First-principles data

[HSE] GeBi2SeTe3, sheet: calculated band gap = 1.0 eV
[GGA-PBE] rutile TiO2 [P42/mnm], uniaxially strained by -0.8% along [001] (remark: doubtful): lowest optical phonon at the zone centre (negative if imaginary) = -65.55 cm⁻¹
[PBE+D3] B2NSb [Cmm2]: density of states within about 0.2 eV of the Fermi level = 0.235 states/eV per atom, mean Fermi velocity = 6.533 10⁵ m/s
[GGA-PBEsol] MnFePtPd9 [P3m1]: net moment = 0.8 μB per atom
[optB88-vdW] Cd3ZnS4 [Cm], +1.2% uniaxial strain along [100]: mean electron mass = 0.13 electron masses
[PW91] MoW3S7Te, sheet, biaxial strain ε_∥ = +1.2% (remark: doubtful): ionization potential = 5.3 eV
[MACE-MPA-0 (machine-learned potential)] CoZrGe2Si2 [C2]: lowest optical phonon at the zone centre (negative if imaginary) = -73.62 cm⁻¹
[rev-vdW-DF2] Ge2SbGaTe5 [P3m1], biaxially strained by +1.6% in the (0001) plane: volume = 29 Å³ per atom
[r²SCAN+rVV10] ZnSnS2 [Cm] (remark: doubtful: it includes the strain energy of another functional's geometry): energy of formation = -0.6 eV per atom
[PBE+D4] zinc-blende GaSb [F-43m], -4.5% biaxial strain in the (111) plane, other dimensions held: energy relative to the unstrained cell = 53.82 meV/atom, mean in-plane stress, positive in tension = -7.327 GPa
[PBE+U] CrMgCa3O6 [C2/c]: lattice constant a = 8.828 Å, lattice constant b = 9.225 Å, lattice constant c = 6.476 Å, β of the conventional cell = 93.30 °
[MACE-MPA-0 (machine-learned potential)] Ag2S [Cmcm], biaxially strained by -0.5% in the (001) plane (remark: doubtful: it relaxed to a cell whose proportions differ from the given one's by over 8%): energy relative to the unstrained cell = 0.291 meV/atom, mean in-plane stress, positive in tension = -0.412 GPa
[HSEsol] AgNO3 [R-3c]: calculated band gap = 3.3 eV
[PET-OMAD-S (machine-learned potential)] Al3Ga2ScN6 [P3m1]: bulk modulus = 180 GPa
[r²SCAN+rVV10] AlIn2N2Sb [Imm2]: calculated band gap = 0.0 eV
[PBE+D3(BJ)] WTaS2Se2 [P3m1], biaxially strained by +1.5% in the (0001) plane: volume = 20 Å³ per atom
[GGA-PBEsol] Ti2NbMoAl12 [Pmmm], -1.5% biaxial strain in the (100) plane: density of states within about 0.4 eV of the Fermi level = 0.315 states/eV per atom, energy relative to the unstrained cell = 5.898 meV/atom, mean in-plane stress, positive in tension = -4.013 GPa
[r²SCAN+rVV10] Si6C5Ge [P3m1]: density of states within about 0.4 eV of the Fermi level = 0.134 states/eV per atom
[CHGNet 0.3.0 (machine-learned potential)] NaLaZn2Cd2P4 [Pm], +2% uniaxial strain along [010]: volume = 22 Å³ per atom
[CHGNet 0.3.0 (machine-learned potential)] MnCoS2 [R-3m]: volume = 14 Å³ per atom
[GFN1-xTB (tight binding)] Ge5Si7 [P3m1]: elastic constant C44 = 30.10 GPa, Poisson's ratio (Hill average) = 0.287, Vickers hardness (empirical estimate) = 5.817 GPa, longitudinal speed of sound in a polycrystal = 6.174 km/s, transverse speed of sound in a polycrystal = 3.375 km/s, elastic Debye temperature = 394.6 K
[rVV10] ZrSn4Se10 [P-3m1] (remark: doubtful: the gap is so narrow that the bands may be inverted): hole mass (harmonic mean over directions) = 0.456 m_e
[HSE06@PBE] BaSrZr2O6 [Fm-3m], -2.4% biaxial strain in the (001) plane: calculated band gap = 5.2 eV
[MACE-MPA-0 (machine-learned potential)] MnSrSi2 [I4/mmm], at p = 2 GPa: volume = 20 Å³ per atom
[r²SCAN] NbSi2C3 [P3m1], biaxially strained by -1.2% in the (11-20) plane: density of states within about 0.4 eV of the Fermi level = 0.274 states/eV per atom, energy relative to the unstrained cell = 4.960 meV/atom, mean in-plane stress, positive in tension = -5.713 GPa
[GGA-PBEsol] CsCl-type RuSc: lattice constant a = 3.169 Å, density = 7.616 g/cm³, mean distance to the nearest neighbour = 2.745 Å, shortest distance from Ru to its first shell of neighbours = 2.745 Å, longest distance from Ru to its first shell of neighbours = 2.745 Å [experiment: a = 3.203 Å (experimental lattice constant quoted from earlier work), density = 7.4 g/cm³ (B2)]
[vdW-DF-C09] MoC [F-43m]: volume = 13 Å³ per atom
[SevenNet-0 (machine-learned potential)] RuTiSr2O6 [P4/mmm]: volume = 12 Å³ per atom
[vdW-DF] In2GaAlP4 [Cm]: calculated smallest direct gap = 1.392 eV
[WC] Zn2HgSeTe2 [P3m1]: energy of formation = -0.3 eV per atom
[GGA-PBE] Ti [Im-3m]: density of states within about 0.2 eV of the Fermi level = 2.322 states/eV per atom, mean Fermi velocity = 2.970 10⁵ m/s
[GGA-PBE] NaBiSeTe [R3m]: mean electron mass = 0.15 electron masses